Comparing methods with experiment: band gap

### B2 MgTl
| source | value | notes |
|---|---|---|
| measured | 0 eV | a metal, no gap |
| PBE | 0.00 eV | calculated |
| r2SCAN+rVV10 | 0.00 eV | calculated |
| WC | 0.00 eV | calculated |
| LDA | 0.00 eV | calculated |
| PBEsol | 0.00 eV | calculated |
| LDA (VWN) | 0.00 eV | calculated |
| r2SCAN | 0.00 eV | calculated |
| AM05 | 0.00 eV | calculated |

### alpha-PbO
| source | value | notes |
|---|---|---|
| measured | 1.9 eV | tetragonal alpha-PbO, optical measurement |
| measured | 1.8 eV | tetragonal alpha-PbO (litharge), single crystal, reflectivity |
| PBE | 1.28 eV | calculated |
| PBE0 | 3.11 eV | calculated |
| GW (G0W0@PBE) | 1.81 eV | calculated |
| GW (G0W0@r2SCAN) | 1.97 eV | calculated |
| PBE0-1/3 | 3.00 eV | calculated |
| PBEsol | 1.20 eV | calculated |
| HSE06 | 1.91 eV | calculated |
| LDA | 1.21 eV | calculated |

### Sr3Ir2O7 (I4/mmm)
| source | value | notes |
|---|---|---|
| measured | 0.13 eV | single crystal, scanning tunnelling spectroscopy |
| measured | 0.1 eV | single crystal, 10 K, rough extrapolation of the optical conductivity onset |
| SCAN | 0.00 eV | calculated |
| PBE | 0.00 eV | calculated |
| PBEsol | 0.00 eV | calculated |
| AM05 | 0.00 eV | calculated |
| r2SCAN | 0.00 eV | calculated |
| HSE06 | 0.00 eV | calculated |

### LuFeO3 orthoferrite
| source | value | notes |
|---|---|---|
| measured | 2.06 eV | optical gap, taking the gap as direct, at an unstated temperature, from a Tauc plot of absorbance, on a powder |
| r2SCAN+U | 2.74 eV | calculated |
| vdW-DF2 | 0.54 eV | calculated |
| PBE | 0.58 eV | calculated |
| LDA | 0.00 eV | calculated |
| PBE0 | 4.46 eV | calculated |
| PBE+D3 | 0.55 eV | calculated |
| r2SCAN | 1.67 eV | calculated |
| HSE06 | 3.68 eV | calculated |

### MgZn2-type ScTc2
| source | value | notes |
|---|---|---|
| measured | 0 eV | a metal, no gap |
| PBEsol | 0.00 eV | calculated |
| GAM | 0.00 eV | calculated |
| r2SCAN+SOC | 0.00 eV | calculated |
| r2SCAN | 0.00 eV | calculated |
| WC | 0.00 eV | calculated |
| PBE | 0.00 eV | calculated |
| HSE06 | 0.00 eV | calculated |
| LDA | 0.00 eV | calculated |

### tetragonal CsPb2Br5
| source | value | notes |
|---|---|---|
| measured | 3.4 eV | optical gap, tetragonal layered, single crystal, UV-vis absorption |
| measured | 3.8 eV | optical gap, powder, diffuse reflectance onset |
| measured | 3.54 eV | optical gap, tetragonal layered, powder, solid-state electronic absorption |
| measured | 3.26 eV | optical gap, tetragonal, powder, UV-visible absorption spectroscopy |
| r2SCAN | 3.46 eV | calculated |
| HSE06, on the r2SCAN+rVV10 structure | 3.87 eV | calculated |
| PBEsol | 3.00 eV | calculated |
| BLYP | 2.98 eV | calculated |
| revTPSS | 3.30 eV | calculated |
| LDA | 2.86 eV | calculated |
| PBE0 | 4.61 eV | calculated |
| vdW-DF2 | 2.87 eV | calculated |

### Cu2HgSnS4 (I-42m)
| source | value | notes |
|---|---|---|
| measured | 0.83 eV | powder, UV/Vis/NIR diffuse reflectance |
| optB88-vdW | 0.00 eV | calculated |
| r2SCAN+rVV10 | 0.00 eV | calculated |
| LDA | 0.00 eV | calculated |
| r2SCAN | 0.00 eV | calculated |
| PBEsol | 0.00 eV | calculated |
| MS2 | 0.00 eV | calculated |
| HSE06 | 0.74 eV | calculated |
| vdW-DF3-opt1 | 0.00 eV | calculated |

### InSb2Se4Br (C2/m)
| source | value | notes |
|---|---|---|
| measured | 1.35 eV | UV-vis diffuse reflectance |
| HSE06 | 1.60 eV | calculated |
| LDA | 0.87 eV | calculated |
| r2SCAN | 1.32 eV | calculated |
| SCAN | 1.15 eV | calculated |
| r2SCAN with spin-orbit coupling, on the r2SCAN+rVV10 structure | 1.23 eV | calculated |
| HISS, on the r2SCAN+rVV10 structure | 1.84 eV | calculated |
| PBE0 | 2.28 eV | calculated |
| vdW-DF3-opt2 | 0.92 eV | calculated |

### Cu2CdSiS4 (Pmn21)
| source | value | notes |
|---|---|---|
| measured | 2.45 eV | wurtz-stannite, 300 K, indirect |
| measured | 2.52 eV | powder, UV/Vis/NIR diffuse reflectance |
| OFR2 | 1.18 eV | calculated |
| r2SCANh | 2.18 eV | calculated |
| HSE06 | 2.34 eV | calculated |
| LDA | 0.97 eV | calculated |
| PBE0 | 3.03 eV | calculated |
| HLE17, on the r2SCAN structure | 1.81 eV | calculated |
| PBEsol | 1.07 eV | calculated |
| rVV10 | 0.76 eV | calculated |

### CeIrIn5 (P4/mmm)
| source | value | notes |
|---|---|---|
| measured | 0 eV | a metal, no gap |
| r2SCAN | 0.00 eV | calculated |

### B2 ScCu
| source | value | notes |
|---|---|---|
| measured | 0 eV | CsCl type, a metal, no gap |
| rev-vdW-DF2 | 0.00 eV | calculated |
| r2SCAN | 0.00 eV | calculated |
| PBEsol | 0.00 eV | calculated |
| PW91 | 0.00 eV | calculated |
| PBE | 0.00 eV | calculated |
| MS2 | 0.00 eV | calculated |
| LDA | 0.00 eV | calculated |
| AM05 | 0.00 eV | calculated |

### Sr5Ta4O15 (P-3m1)
| source | value | notes |
|---|---|---|
| measured | 4.75 eV | hexagonal, powder |
| r2SCAN+rVV10 | 3.51 eV | calculated |
| r2SCAN0 | 5.52 eV | calculated |
| r2SCAN | 3.56 eV | calculated |
| LDA | 3.00 eV | calculated |
| DD-r2SCANH with spin-orbit coupling | 5.31 eV | calculated |
| HSE06 | 4.48 eV | calculated |
| r2SCANh | 4.39 eV | calculated |
| PBEsol | 2.93 eV | calculated |